Q: What does PW91 give for tetragonal Cl3PSc2 in P4/mmm, tetragonal ([110] axis strained uniaxially by +3%)?
A: The cell volume per atom is 23 Å³ per atom.

Q: What does BLYP give for tetragonal Bi2Th in P4/nmm, tetragonal (pressurized to 2 GPa)?
A: The electronic DOS in a window of about ±0.2 eV centered on the Fermi energy is 0.418 states/eV per atom.

Q: What does SevenNet-0 (machine-learned potential) give for monoclinic GeNi2Pd2Si3 in Pm, monoclinic (remark: doubtful: it relaxed to a cell whose proportions differ from the given one's by over 8%)?
A: The compression modulus is 150 GPa.

Q: What does GGA-PBEsol give for hexagonal CoNiRu2 in P-6m2, hexagonal?
A: The cell volume per atom is 12 Å³ per atom.

Q: What does rSCAN give for monoclinic N3TiZr2 in P2/m, monoclinic?
A: The calculated energy band gap is 0.0 eV.

Task: estimate the GGA-PBE result for rhombohedral Mg6O12SeTe in R-3, rhombohedral (remark: doubtful: it includes the strain energy of another functional's geometry).
Answer: enthalpy of formation -2.0 eV/atom

Q: What does r²SCAN give for InGaPAs in R3m (+0.75% uniaxial strain along [0001])?
A: The minimum optical phonon frequency ω_min at the Γ point (imaginary modes negative) is 64.48 cm-1.

Q: What does GGA-PBEsol give for orthorhombic GeO8Si3 in Immm, orthorhombic?
A: The a-axis length is 5.465 angstrom, the lattice constant b is 5.994 angstrom, the unit cell dimension c is 6.042 angstrom, the density is 4.779 g/cm³ and the mean distance to the closest neighbouring atom is 1.779 angstrom.

Q: What does GGA-PBE give for HgIn2As2Br2 in C2 (+2.25% shear strain between [001] and [010]) (remark: doubtful)?
A: The direction-averaged hole mass mh (harmonic mean) is 1.140 m_0.

Task: estimate the GFN1-xTB (tight binding) result for SnSi6C7 in R3m.
Answer: me* 0.64 m_0

Q: What does GGA-PBEsol give for rocksalt vanadium(III) nitride?
A: The compression modulus is 343 GPa.
As measured, VN (Fm-3m) has a bulk modulus of 267.7 GPa (film, from elastic constants measured by line-focus acoustic microscopy).

Q: What does GGA-PBE give for tetragonal LaOF in P4/nmm?
A: The cell volume per atom is 17 Å³ per atom.
Measurements on LaOF (P4/nmm) find a volume of 16.32 Å³/atom (diffraction).

Task: estimate the GGA-PBE result for Pt10In2CS in Pmmm.
Answer: a-axis length 4.147 angstrom, lattice constant b 7.059 angstrom, unit cell dimension c 7.540 angstrom, density 16.73 g/cm³, mean distance to the closest neighbouring atom 2.497 angstrom and smallest first-neighbour distance of indium 2.785 angstrom

Q: What does r2SCAN+D3(BJ) give for cubic cesium silicofluoride in Fm-3m, cubic (uniaxially strained by +2% along [111], zero transverse strain) (remark: without LO-TO splitting)?
A: The ω_max(Γ) is 720 cm-1.
In experiments on unstrained Cs2SiF6 (Fm-3m), the highest zone-centre phonon is 723 cm⁻¹ (powder, infrared absorption in Nujol mull).

Q: What does GGA-PBE give for cubic scandium monophosphide in Fm-3m, cubic (same cell size and shape as ScAs) (remark: without LO-TO splitting)?
A: The ω_max(Γ) is 240 cm-1.

Task: estimate the GGA-PBEsol result for δ-molybdenum mononitride in P6_3mc, hexagonal.
Answer: cell volume per atom 10 Å³ per atom
Measurements on MoN (P63mc) find a volume of 10.01 Å³/atom (diffraction).

Q: What does MACE-MPA-0 (machine-learned potential) give for tetragonal BiKO6Ru2 in P4/mmm, tetragonal?
A: The Voigt–Reuss–Hill shear modulus is 56.91 GPa, the polycrystalline Young's modulus (Hill) is 152.7 GPa, the C11 is 210.0 GPa, the C12 is 102.8 GPa, the C13 is 141.2 GPa and the C33 is 300.9 GPa.

Task: estimate the LDA result for monoclinic Al2N4ScY in P2/m, monoclinic.
Answer: a-axis length 5.286 angstrom, lattice constant b 3.095 angstrom, unit cell dimension c 5.361 angstrom, density 4.904 g/cm³, mean distance to the closest neighbouring atom 2.126 angstrom and ∠(a, c) of the conventional cell 109.7 deg

Q: What does rVV10 give for monoclinic Br2Cl2MnZn in C2/m, monoclinic?
A: The average Zn-site bond length (6 nearest neighbors) is 2.572 angstrom.

Q: What does GGA-PBEsol give for cubic AgNaO in F-43m, cubic ((001)-plane biaxial strain: +2%, cell clamped out of plane)?
A: The mean distance to the closest neighbouring atom is 2.451 angstrom, the smallest first-neighbour distance of sodium is 2.451 angstrom and the largest Na–ligand distance in the first coordination shell is 2.451 angstrom.

Q: What does GGA-PBE give for AlGa in P4/mmm (at 2 GPa)?
A: The cell volume per atom is 17 Å³ per atom.

Q: What does GGA-PBEsol give for alpha-germanium(II) telluride ((0001)-plane biaxial strain: +3%, cell clamped out of plane) (remark: without LO-TO splitting)?
A: The ω_max(Γ) is 116 cm-1.
Experiment gives unstrained GeTe (rhombohedral, R3m) a highest zone-centre phonon of 122 cm⁻¹ (A1 mode, Raman).

Task: estimate the rSCAN result for trigonal CGeSiSn in P3m1, trigonal.
Answer: electronic DOS in a window of about ±0.2 eV centered on the Fermi energy 0.041 states/eV per atom

Q: What does vdW-DF-cx give for tetragonal C4GeSi5 in I-4, tetragonal ((001) in-plane biaxial strain of +0.5%)?
A: The calculated energy band gap is 0.9 eV.

Q: What does r²SCAN give for Sc3SnC in Pm-3m?
A: The Hill-averaged Poisson ratio is 0.179, the aggregate compressional wave velocity VP is 6.860 km s⁻¹, the polycrystalline shear wave velocity is 4.288 km s⁻¹ and the Debye temperature ΘD from the average sound velocity is 530.8 K.

Q: What does SCAN give for a freestanding sheet of MoS4W?
A: The conduction band minimum below the vacuum level is 4.1 eV.

Task: estimate the r²SCAN result for tetragonal AlN6Sc5 in P4/mmm, tetragonal (remark: without LO-TO splitting).
Answer: ω_max(Γ) 807 cm-1

Task: estimate the GGA-PBE result for cubic FeNi4Se8Y in F-43m, cubic (pressurized to 4.5 GPa).
Answer: cell volume per atom 20 Å³ per atom

Q: What does GFN1-xTB (tight binding) give for tetragonal Ge2SiSn in I-42d, tetragonal ((001) in-plane biaxial strain of -3%)?
A: The cell volume per atom is 24 Å³ per atom.

Q: What does PET-OMat-S (machine-learned potential) give for orthorhombic BiCuS2 in Amm2, orthorhombic?
A: The enthalpy of formation is -0.1 eV/atom.
When BiCuS2 (Pnma) is measured, the formation enthalpy is -138.2 kJ/mol (298 K, EMF).

Q: What does r²SCAN give for hexagonal MoS2Te2W in P-6m2, hexagonal (remark: doubtful: the gap is so narrow that the bands may be crossed or inverted)?
A: The calculated Eg^dir is 0.226 eV.

Q: What does GGA-PBEsol give for orthorhombic strontium monosilicide in Cmcm, orthorhombic?
A: The electronic DOS in a window of about ±0.2 eV centered on the Fermi energy is 0.390 states/eV per atom, the average Fermi velocity is 3.791 10⁵ m/s, the Drude plasma energy ħω_p averaged over directions is 2.553 eV and the bulk resistivity × MFP, directional mean is 34.11 10⁻¹⁶ Ω m².